Calculated properties

IrAl5 [I4/mcm], neutral native Ir interstitial (Ir_{i}), Al-rich limit, 48-atom supercell | r2SCAN+SOC (remark: doubtful: it includes the strain energy of another functional's geometry) | E_f 1.5 eV
Fe5Rh [C2/m] | r2SCAN+rVV10 | total magnetic moment per atom 2.5 μB/atom
Zn6TeSe5 [C2] | HSE06 (remark: doubtful: it includes the strain energy of another functional's geometry) | enthalpy of mixing ΔH_mix from the P6422 end members ZnTe and ZnSe 14.13 meV/atom
FeCo4Ga3 [R-3m], Ir-for-Co substitution (IrCo) (8-fold site), 1 of 16 replaced | PBEsol+DMFT | maximum long-time d-shell magnetic moment in the paramagnetic phase 2.593 μ_B | largest unscreened (instantaneous) d-shell local moment 2.792 μ_B
Sr4Zn2AlSi5 [P-6m2], neutral native Sr interstitial (Sr_{i}), 36-site supercell | GGA-PBEsol | DOS near E_F (about ±0.4 eV) 0.383 states/eV per atom
Mg2Rh5GaB2 [P4/mbm], Cd-for-Ga substitution (CdGa), 1 of 4 replaced | MS-PBEl | DOS near E_F (about ±0.4 eV) 0.288 states/eV per atom
NbCo2Ga(110) surface [Fm-3m], slab thickness = 4.2 Å | BEEF-vdW | DOS near E_F (about ±0.2 eV) 1.189 states/eV per atom | largest local magnetic moment (spin contribution) 0.000 μ_B
UPt5 [F-43m] | GGA-PBEsol (remark: doubtful) | DOS near E_F (about ±0.4 eV) 1.491 states/eV per atom | largest local magnetic moment (spin contribution) 0.000 μ_B | degree of spin polarisation around E_F 47.53 %
PdAu2Sn4(010) surface [C2/m], slab thickness = 8.3 Å | r²SCAN | DOS near E_F (about ±0.2 eV) 0.487 states/eV per atom
NbPt6Ni2(100) surface [C2/m], slab thickness = 11.0 Å | r²SCAN | DOS near E_F (about ±0.2 eV) 0.847 states/eV per atom
Ca2Pt2Cd, thin (010)-oriented layer, approximately 9 Å thick, with Pd on the outermost Pt sites | HSE06 | calculated E_g 0.0 eV
SrLa4Se5 [I4/mmm] | PET-OMat-S (machine-learned potential) | enthalpy of formation -2.0 eV atom⁻¹
RuCo4Ni(010) surface [Amm2], slab thickness = 5.0 Å | GGA-PBEsol | mean NN distance 2.373 angstrom | z_max − z_min of the slab's atomic positions 3.607 angstrom | closest atom–atom distance 2.344 angstrom
CaIrO3 [R-3], (0001) surface, 4.8 Å film | HSE06 | largest local magnetic moment (spin contribution) 0.540 μ_B
ordered In4.5Ga0.5Sn [P4/mmm], neutral In-on-Sn antisite (InSn), 24-site supercell | GGA-PBEsol | DOS near E_F (about ±0.4 eV) 0.483 states/eV per atom
La2Au3ZnGa4 [P-4m2], In-for-Ga substitution (InGa) (site 1 of 3), 1 of 16 replaced | r2SCAN+SOC (remark: doubtful: it includes the strain energy of another functional's geometry) | substitutional energy 0.3 eV
InGa2PAs2 [P3m1], neutral native Ga interstitial (Ga_{i}), 36-site supercell | HSE06 | calculated largest spacing between adjacent energy levels near the Fermi level 0.685 eV | calculated ε(lowest unoccupied) − ε(highest occupied) 0.000 eV
Ca6Sn2O [Fm-3m] | GGA-PBEsol (remark: doubtful: the gap is so narrow that the bands may be crossed or inverted) | calculated E_g 0.1 eV
HfZrS2Se2 [C2/m] | HSE06+D3(BJ) | calculated E_g 1.3 eV
V2Se [P4/nmm] | HISS+SOC | DOS near E_F (about ±0.2 eV) 0.447 states/eV per atom
RbK4F5, (110) film, about 11 Å thick ({321} on the underlying cubic axes), with Na for the outermost K | HISS | VBM depth below vacuum 8.1 eV
VNi2Si3 [R3m], As substituting for Si (site 2 of 3), 1 in 12 | r2SCAN+SOC | DOS near E_F (about ±0.4 eV) 0.501 states/eV per atom
Ta3Si5C8 [P3m1] | rMS-RPBEl | DOS near E_F (about ±0.4 eV) 0.295 states/eV per atom
L12 Ni3Fe(311) surface [Pm-3m], slab thickness = 5.3 Å | r²SCAN | work function Φ 4.4 eV
Co3Ni2 [R-3m], (10-11) surface, 8.5 Å film | GAM | work function Φ 4.4 eV
BaSnO3(11-20) surface [R-3], slab thickness = 11.4 Å | HSE12 | calculated lowest direct band-gap energy E_dir 4.668 eV; vs expt.: bulk BaSnO3 (cubic perovskite, Pm-3m): smallest direct gap 3.1 eV (single crystal, optical transmission)
TiRuIrAl [F-43m], (110) surface, 8.5 Å film | GGA-PBEsol (remark: doubtful) | work function Φ 4.6 eV
Mo4S2SeTe5 [P3m1] | r2SCAN+rVV10 | unit cell dimension a 3.420 angstrom | c 27.24 angstrom
NiCu3(110) surface [P4/mmm], slab thickness = 8.8 Å | mBEEF | DOS near E_F (about ±0.2 eV) 0.586 states/eV per atom
HfSnS2Te2 [P-3m1], neutral Sn vacancy (VSn), 24-atom supercell, referenced to the pure elements | OFR2 (remark: doubtful: it includes the strain energy of another functional's geometry) | E_f 3.3 eV
Ca2MgS3 [P-3m1], Cl substituting for S (next to 6 Ca), 1 in 12 | r²SCAN (remark: doubtful) | total spin moment per cell 0.320 μ_B | largest local magnetic moment (spin contribution) 0.017 μ_B
MgAu6Zn5 [C2/m], neutral Zn vacancy (VZn) (site 2 of 3), 24-atom supercell, referenced to the pure elements | HSE06 (remark: doubtful: it includes the strain energy of another functional's geometry) | E_f 0.7 eV